NbTe2I2 (P-1, triclinic) | HSE06+D3 | total magnetic moment per atom 0.00 μB/atom
Al6Tc (Cmcm, orthorhombic) | DFT (r2SCAN) | total magnetic moment per atom 0.00 μB/atom
La2SrS2F4 (I4/mmm, tetragonal) | DFT (r2SCAN) | total magnetic moment per atom 0.00 μB/atom
YMgIn (P-62m) | DFT (PBE) | total magnetic moment per atom 0.00 μB/atom
Cs2RbBiF6 (P21/c) | DFT (r2SCAN) | total magnetic moment per atom 0.00 μB/atom
ScMg2SbO6 (R3, rhombohedral) | DFT-LDA | total magnetic moment per atom 0.00 μB/atom
Co3DyB2 (P6/mmm, hexagonal) | DFT (r2SCAN) (remark: 4f moments left out) | total magnetic moment per atom 0.05 μB/atom [expt.: saturation moment per atom 1.267 μB (5 K, SQUID magnetometry)]
Cu7Cs2Se6 (C222, orthorhombic) | DFT (r2SCAN) | total magnetic moment per atom 0.00 μB/atom
VZrSi (P4/nmm, tetragonal) | DFT (r2SCAN) (remark: the magnetic order is undecided) | total magnetic moment per atom 0.00 μB/atom
LiK2P (P63/mmc, hexagonal) | r2SCAN+rVV10 | total magnetic moment per atom 0.00 μB/atom
KY2CuS4 (Cmcm) | r2SCAN+rVV10 | total magnetic moment per atom 0.00 μB/atom
GaScSeS2 (P-3m1, trigonal) | r2SCAN+rVV10 | total magnetic moment per atom 0.00 μB/atom
AlNi2Mg2 (I4/mmm, tetragonal) | DFT (PBEsol) | total magnetic moment per atom 0.00 μB/atom
Cs3ScAs2 (Ibam) | r2SCAN+rVV10 | total magnetic moment per atom 0.00 μB/atom
alpha-Pt3Nb | DFT (r2SCAN) | total magnetic moment per atom 0.00 μB/atom
PbAuNp (F-43m, cubic) | DFT (PBE) | total magnetic moment per atom 0.00 μB/atom